CdRb2F2Cl2 (I4/mmm, no. 139) by PET-MAD-S 1.6+D3(BJ) (machine-learned potential) → average volume per atom 23 Å³ per atom
Hf4RhPd (P4/mmm) by GGA-PBEsol → average volume per atom 19 Å³ per atom
SnInSb (P3m1, no. 156) by HSE → average volume per atom 29 Å³ per atom
GaIn3P3As (Amm2, no. 38), +1% biaxial strain parallel to (001) by DFT-LDA → average volume per atom 24 Å³ per atom
Al5NiY (P4/mmm, no. 123) by GGA-PBEsol → average volume per atom 17 Å³ per atom
Ru4W3Ta2 (P-3m1, no. 164) by MACE-MPA-0 (machine-learned potential) → average volume per atom 16 Å³ per atom
SnCdSiO5 (C2/c, no. 15), under an applied pressure of 8 GPa by r²SCAN+D3(BJ)-ATM → average volume per atom 11 Å³ per atom
BiSeBr (P21/m) by HSE06+D3 → average volume per atom 33 Å³ per atom
K2NaCuF6 (Fm-3m) by r²SCAN → average volume per atom 14 Å³ per atom
Pd5Ru (P-62m, no. 189), +3% [11-20] uniaxial strain by r²SCAN+rVV10 → average volume per atom 15 Å³ per atom
L12 Ir3Ti, under an applied pressure of 2 GPa by r²SCAN → average volume per atom 14 Å³ per atom [experimental value: Ir3Ti (Pm-3m) at ambient pressure: volume 14.21 Å³/atom (diffraction)]
Zn3Au2CuPd6 (Cmmm, no. 65), under an applied pressure of 20 GPa by PET-OMat-S (machine-learned potential) → average volume per atom 14 Å³ per atom
AlGa2As3 (I-4m2, no. 119), +1% biaxial strain parallel to (001) by PET-OMAD-S (machine-learned potential) → average volume per atom 23 Å³ per atom
delta-SnAu, -1% [0001] uniaxial strain by PET-MAD-S 1.6 (machine-learned potential) → average volume per atom 23 Å³ per atom [experimental value: unstrained SnAu (P63/mmc): volume 22.35 Å³/atom (diffraction)]
Zn3Ni3Si (R-3m, no. 166) by rev-vdW-DF2 → average volume per atom 13 Å³ per atom
NiCoHfSi3 (R3m, no. 160), under an applied pressure of 6 GPa by r²SCAN → average volume per atom 14 Å³ per atom